- Li2Hg2PSb (R3m), -1.5% uniaxial strain along [1-100]: GGA-PBEsol density of electronic states g(E) within roughly 0.2 eV on either side of the Fermi level 0.099 states/eV per atom, strain energy E_s 0.800 meV per atom, uniaxial stress σ (positive in tension) -0.798 GPa
- ScAg5Si (P4/mmm, no. 123), on the lattice of ScPt5Si: rSCAN density of electronic states g(E) within roughly 0.2 eV on either side of the Fermi level 0.524 states/eV per atom
- Lu2SiS (R-3m): WC density of electronic states g(E) within roughly 0.2 eV on either side of the Fermi level 0.286 states/eV per atom, average electron speed at the Fermi level 4.655 10⁵ m/s
- Ti2PtS4Se2 (P3m1, no. 156): optB88-vdW density of electronic states g(E) within roughly 0.2 eV on either side of the Fermi level 0.206 states/eV per atom
- HfNb (Fd-3m, no. 227): r2SCAN+rVV10 density of electronic states g(E) within roughly 0.2 eV on either side of the Fermi level 1.541 states/eV per atom, average electron speed at the Fermi level 4.320 10⁵ m/s
- Co2AgAl (P3m1, no. 156), +2% uniaxial strain along [1-100], other dimensions held: r²SCAN density of electronic states g(E) within roughly 0.2 eV on either side of the Fermi level 0.447 states/eV per atom, average electron speed at the Fermi level 4.181 10⁵ m/s, spin polarisation in the vicinity of the Fermi level -37.97 %, largest single-site spin moment (m_max) 2.096 Bohr magnetons, strain energy E_s 3.522 meV per atom, uniaxial stress σ (positive in tension) 4.228 GPa
- NiPt2Zn (P4/mmm, no. 123), on the lattice of NiCu2Zn: WC density of electronic states g(E) within roughly 0.2 eV on either side of the Fermi level 0.916 states/eV per atom, largest single-site spin moment (m_max) 0.000 Bohr magnetons
- BaHf2As2 (I4/mmm): optB86b-vdW density of electronic states g(E) within roughly 0.2 eV on either side of the Fermi level 0.786 states/eV per atom
- TaNi (P4/mmm, no. 123): r2SCAN+rVV10 density of electronic states g(E) within roughly 0.2 eV on either side of the Fermi level 0.904 states/eV per atom, average electron speed at the Fermi level 4.774 10⁵ m/s, unscreened plasma energy averaged over polarisation directions 6.791 eV, intraband plasma energy for polarisation parallel to the basal plane 6.921 eV, Drude plasma energy ħω_p along the c axis 6.525 eV, bulk resistivity × MFP, directional mean 5.691 10⁻¹⁶ Ω m²
- D03 Mn3Ga (Fm-3m, no. 225): r2SCAN-L (remark: not the ground state) density of electronic states g(E) within roughly 0.2 eV on either side of the Fermi level 0.704 states/eV per atom, average electron speed at the Fermi level 2.320 10⁵ m/s, spin polarisation in the vicinity of the Fermi level 54.12 %, largest single-site spin moment (m_max) 2.954 Bohr magnetons [measured: Mn3Ga (I4/mmm): ordered moment 3 μB (powder, for Mn, neutron diffraction)]
- L11 PdAg (R-3m, no. 166): GGA-PBEsol density of electronic states g(E) within roughly 0.2 eV on either side of the Fermi level 0.474 states/eV per atom, average electron speed at the Fermi level 6.651 10⁵ m/s, unscreened plasma energy averaged over polarisation directions 6.457 eV, intraband plasma energy for polarisation parallel to the basal plane 6.722 eV, Drude plasma energy ħω_p along the c axis 5.891 eV, bulk resistivity × MFP, directional mean 8.836 10⁻¹⁶ Ω m²
- ordered BePbP1.5Sb0.5 (C2, no. 5): PBEsol+D3(BJ) density of electronic states g(E) within roughly 0.2 eV on either side of the Fermi level 0.070 states/eV per atom
- Ti3PbB (Pm-3m): LDA density of electronic states g(E) within roughly 0.2 eV on either side of the Fermi level 0.785 states/eV per atom
- Au3Ni2In (P-6m2, no. 187): GGA-PBEsol density of electronic states g(E) within roughly 0.2 eV on either side of the Fermi level 0.618 states/eV per atom
- Ta2NbCN2 (Pm, no. 6): TM density of electronic states g(E) within roughly 0.2 eV on either side of the Fermi level 0.224 states/eV per atom
- NbCo4Al (F-43m, no. 216), +0.75% uniaxial strain along [001]: SG4 density of electronic states g(E) within roughly 0.2 eV on either side of the Fermi level 1.229 states/eV per atom, strain energy E_s 0.421 meV per atom, uniaxial stress σ (positive in tension) 1.627 GPa
- Mg2PtRhCu4 (I4/mmm): vdW-DF-cx density of electronic states g(E) within roughly 0.2 eV on either side of the Fermi level 0.300 states/eV per atom
- MnAgZnIn (P4mm): GGA-PBEsol (remark: doubtful: it relaxed to a cell whose proportions differ from the given one's by over 8%) density of electronic states g(E) within roughly 0.2 eV on either side of the Fermi level 0.513 states/eV per atom, average electron speed at the Fermi level 4.034 10⁵ m/s, spin polarisation in the vicinity of the Fermi level -13.55 %, G_VRH 33.83 GPa, VRH-averaged elastic modulus E 89.90 GPa, elastic constant C11 117.5 GPa
- YScHf (I4mm, no. 107): GGA-PBEsol density of electronic states g(E) within roughly 0.2 eV on either side of the Fermi level 1.530 states/eV per atom, average electron speed at the Fermi level 2.268 10⁵ m/s, G_VRH 29.47 GPa, VRH-averaged elastic modulus E 75.92 GPa, elastic constant C11 113.9 GPa, elastic constant C12 14.73 GPa
- HfZrSn (I4mm, no. 107), on the lattice of HfNbSn: GGA-PBEsol density of electronic states g(E) within roughly 0.2 eV on either side of the Fermi level 0.664 states/eV per atom, average electron speed at the Fermi level 3.056 10⁵ m/s, unscreened plasma energy averaged over polarisation directions 2.900 eV, intraband plasma energy for polarisation parallel to the basal plane 2.510 eV, Drude plasma energy ħω_p along the c axis 3.554 eV, bulk resistivity × MFP, directional mean 21.99 10⁻¹⁶ Ω m²
- Ti3Mo2Rh (P4/mmm, no. 123): rSCAN density of electronic states g(E) within roughly 0.2 eV on either side of the Fermi level 0.944 states/eV per atom
- B2PSb (C2/m): LDA (VWN) density of electronic states g(E) within roughly 0.2 eV on either side of the Fermi level 0.389 states/eV per atom, average electron speed at the Fermi level 9.910 10⁵ m/s
- MoRu (P4/nmm, no. 129): SOGGA11 density of electronic states g(E) within roughly 0.2 eV on either side of the Fermi level 0.980 states/eV per atom, average electron speed at the Fermi level 3.754 10⁵ m/s
- HfPdCoSi2 (I-4m2, no. 119): optB88-vdW density of electronic states g(E) within roughly 0.2 eV on either side of the Fermi level 0.640 states/eV per atom